With DFT-PBE, we obtain for Zr-site Fe in cubic perovskite BaO₃Zr (1 in 8) an a-axis lattice constant of 4.202 angstrom, an avg. dopant–NN distance (6 neighbors) of 2.034 angstrom and a per-atom volume change ΔV/V_0 of -2.017 %.
Calculations on Pt-site Au in L10 FePt (space group P4/mmm, No. 123) (under +1.6% of biaxial strain in the (001) plane, 6.25% Au) with DFT-PBE yield an a-axis lattice constant of 2.767 angstrom, a unit cell dimension c of 3.721 angstrom, an avg. dopant–NN distance (12 neighbors) of 2.748 angstrom and a per-atom volume change ΔV/V_0 of 0.347 %.
Calculations on tetragonal BaO₃Ti with DFT-PBEsol yield an a-axis lattice constant of 3.968 angstrom, a mass per unit volume of 6.045 g/cm³, a ⟨d_NN⟩ of 2.089 angstrom and an average bond length from Ba to its 8 closest atoms of 2.798 angstrom. In experiments on it, a = 3.994, c = 4.038 Å (tetragonal, powder, X-ray diffraction) and the density is 5.9 g/cm³ (single crystal, given as specific gravity).
Calculations on MoSeTe (space group Pmma, No. 51) with PBE+D3(BJ) yield an a-axis lattice constant of 13.29 angstrom, a length of lattice vector b of 3.386 angstrom and a unit cell dimension c of 5.840 angstrom.
With DFT-PBEsol, we obtain for Mg₂Te₅Zn₃ (space group R3m, No. 160) an a-axis lattice constant of 4.373 angstrom and a unit cell dimension c of 54.31 angstrom.
Calculations on Se-site As in Ga₂SeTe (space group R3m, No. 160) (under -0.5% of biaxial strain in the (0001) plane (on the ordered crystal's own axes), 14.3% As) with PBE+D3(BJ) yield an a-axis lattice constant of 3.919 angstrom, a unit cell dimension c of 23.91 angstrom, an avg. dopant–NN distance (3 neighbors) of 2.466 angstrom and a per-atom volume change ΔV/V_0 of -1.964 %.
With DFT-PBE, we obtain for O-site N (site 4 of 4) in Cu₂GaInO₄ (space group P-6m2, No. 187) (1 in 24) an a-axis lattice constant of 3.188 angstrom, a unit cell dimension c of 23.29 angstrom, a mean dopant–nearest-neighbour distance of 1.802 angstrom and a per-atom volume change ΔV/V_0 of 0.106 %.
With DFT (r2SCAN), we obtain for rock-salt ScAs (space group Fm-3m) an a-axis lattice constant of 5.482 angstrom, a mass per unit volume of 4.833 g/cm³, a ⟨d_NN⟩ of 2.741 angstrom and an average bond length from As to its 6 closest atoms of 2.741 angstrom. Experimentally, it has a = 5.487 Å (NaCl type).
Calculations on Sc-site Zn in Al₃O₆Sc (space group R3, No. 146) (1 in 4) with DFT-PBEsol yield an a-axis lattice constant of 4.908 angstrom, a unit cell dimension c of 13.22 angstrom, an avg. dopant–NN distance (6 neighbors) of 2.098 angstrom and a per-atom volume change ΔV/V_0 of -0.585 %.
Calculations on Ge₂O₁₀Si₃ (space group C2, No. 5) with DFT-PBE yield an a-axis lattice constant of 10.57 angstrom, a length of lattice vector b of 12.40 angstrom and a unit cell dimension c of 7.418 angstrom.
With DFT-PBEsol, we obtain for Ga-site Zn in AlGaO₃ (space group R-3, No. 148) (1 in 8) an a-axis lattice constant of 4.894 angstrom, a unit cell dimension c of 13.28 angstrom, an avg. dopant–NN distance (6 neighbors) of 2.071 angstrom and a per-atom volume change ΔV/V_0 of 0.484 %.
Calculations on C₂CuN₂S₂ (space group P-1, No. 2) with PBE+D3(BJ) yield an a-axis lattice constant of 3.815 angstrom, a length of lattice vector b of 5.531 angstrom and a unit cell dimension c of 5.986 angstrom. Measurements on it find a = 3.916, b = 5.656, c = 6.068 Å (triclinic chain structure, 295 K, synchrotron powder XRD, on the paper's own axes).
With DFT-PBEsol, we obtain for N-site S (next to 3 Nb and 3 Ta) in N₃Nb₂Ta (space group Cm, No. 8) (1 in 18) an a-axis lattice constant of 7.713 angstrom, a length of lattice vector b of 2.955 angstrom, a unit cell dimension c of 5.871 angstrom, an avg. dopant–NN distance (6 neighbors) of 2.333 angstrom and a per-atom volume change ΔV/V_0 of 2.355 %.
With DFT-PBEsol, we obtain for substitutional Te in gray As (space group R-3m, No. 166) (1 in 32) an a-axis lattice constant of 3.793 angstrom, a unit cell dimension c of 10.25 angstrom, an avg. dopant–NN distance (3 neighbors) of 2.799 angstrom and a per-atom volume change ΔV/V_0 of 1.635 %.
With DFT-PBEsol, we obtain for O substituting for N (site 2 of 4) in Si2GeN4 (space group P21/m) (1 in 16) an a-axis lattice constant of 7.861 angstrom, a length of lattice vector b of 2.958 angstrom, a unit cell dimension c of 7.823 angstrom, an avg. dopant–NN distance (3 neighbors) of 1.889 angstrom and a per-atom volume change ΔV/V_0 of 2.112 %.
Calculations on SnMoS4 (space group Cm) with PBE+D3(BJ) yield an a-axis lattice constant of 11.42 angstrom, a length of lattice vector b of 3.353 angstrom, a unit cell dimension c of 6.231 angstrom, a mass per unit volume of 4.855 g/cm³, a ⟨d_NN⟩ of 2.440 angstrom and a conventional unit cell angle β of 100.5 °.
With DFT-PBEsol, we obtain for lautite (AsCuS) an a-axis lattice constant of 11.26 angstrom, a length of lattice vector b of 3.759 angstrom and a unit cell dimension c of 5.367 angstrom. As measured, it has a = 11.347, b = 3.753, c = 5.453 Å (298 K, diffraction, on the paper's own axes).
Calculations on 6R-CaSi₂ with DFT-PBEsol yield an a-axis lattice constant of 3.850 angstrom, a unit cell dimension c of 29.82 angstrom, a mass per unit volume of 2.506 g/cm³, a ⟨d_NN⟩ of 2.586 angstrom and a smallest interatomic separation of 2.363 angstrom. As measured, it has a = 3.88, c = 30.4 Å (C12 (CaSi2 type), hexagonal axes) and a density of 2.5 g/cm³ (C12).
Calculations on C-site P in zincblende CSi (12.5% P) with DFT-PBE yield an a-axis lattice constant of 4.486 angstrom, an avg. dopant–NN distance (4 neighbors) of 2.178 angstrom and a per-atom volume change ΔV/V_0 of 7.476 %.
With DFT-PBEsol, we obtain for Mg6Cu16Si7-type Ge₇Hf₆Ni₁₆ an a-axis lattice constant of 11.46 angstrom. As measured, Ge7Hf6Ni16 (Fm-3m) has a = 11.606 Å (Mg6Cu16Si7 type).
With DFT-PBE, we obtain for As-site Ge (site 2 of 5) in Al₂As₅Ga₄Sb (space group P3m1, No. 156) (1 in 15) an a-axis lattice constant of 4.097 angstrom, a unit cell dimension c of 20.46 angstrom, an avg. dopant–NN distance (4 neighbors) of 2.461 angstrom and a per-atom volume change ΔV/V_0 of -0.164 %.
With DFT-PBEsol, we obtain for Bi₂Pt (space group P31m, No. 157) an a-axis lattice constant of 6.577 angstrom and a unit cell dimension c of 6.124 angstrom. Experimentally, Bi2Pt (P31m) has a = 6.571, c = 6.159 Å (trigonal layered, single crystal).
With DFT-PBE, we obtain for CSi3 (space group P3m1) an a-axis lattice constant of 3.409 angstrom, a unit cell dimension c of 5.922 angstrom, a mass per unit volume of 2.682 g/cm³, a ⟨d_NN⟩ of 2.036 angstrom and an average bond length from C to its 4 closest atoms of 2.013 angstrom.
With DFT (r2SCAN), we obtain for Te-site P in Cd₂SeTe (space group R3m, No. 160) (25% P) an a-axis lattice constant of 4.392 angstrom, a unit cell dimension c of 21.98 angstrom, an avg. dopant–NN distance (4 neighbors) of 2.522 angstrom and a per-atom volume change ΔV/V_0 of -4.424 %.
Calculations on TiH (space group Fm-3m) with DFT (r2SCAN) yield an a-axis lattice constant of 4.180 angstrom.
With DFT (r2SCAN), we obtain for N substituting for O (next to 2 Ta and 1 W) in WTaO4 (space group P-421m) (1 in 16) an a-axis lattice constant of 4.918 angstrom, a unit cell dimension c of 5.690 angstrom, an avg. dopant–NN distance (3 neighbors) of 2.005 angstrom and a per-atom volume change ΔV/V_0 of 0.130 %.
Calculations on Ga₂InN₃ (space group P3m1, No. 156) with DFT (LDA) yield an a-axis lattice constant of 3.262 angstrom and a unit cell dimension c of 8.067 angstrom.
Calculations on zincblende GaP with DFT-PBEsol yield an a-axis lattice constant of 5.436 angstrom. When it is measured, a = 5.451 Å (powder X-ray diffraction).
Calculations on AlB₂N₃ (space group P3m1, No. 156) with DFT-PBEsol yield an a-axis lattice constant of 2.744 angstrom, a unit cell dimension c of 6.776 angstrom, a mass per unit volume of 3.405 g/cm³, a ⟨d_NN⟩ of 1.591 angstrom and an average bond length from B to its 4 closest atoms of 1.633 angstrom.
With rev-vdW-DF2, we obtain for Nb substituting for Pt (site 4 of 4) in Pt4S3Se5 (space group P3m1) (1 in 12) an a-axis lattice constant of 3.662 angstrom, a unit cell dimension c of 20.65 angstrom, an avg. dopant–NN distance (6 neighbors) of 2.631 angstrom and a per-atom volume change ΔV/V_0 of 2.032 %.
With DFT-PBEsol, we obtain for InN₂Sc (space group P3m1, No. 156) an a-axis lattice constant of 3.533 angstrom, a unit cell dimension c of 5.459 angstrom, a mass per unit volume of 5.283 g/cm³, a ⟨d_NN⟩ of 2.108 angstrom and a smallest interatomic separation of 2.090 angstrom.
With DFT-PBE, we obtain for ReSTe (space group I-4m2, No. 119) an a-axis lattice constant of 7.188 angstrom and a unit cell dimension c of 10.16 angstrom.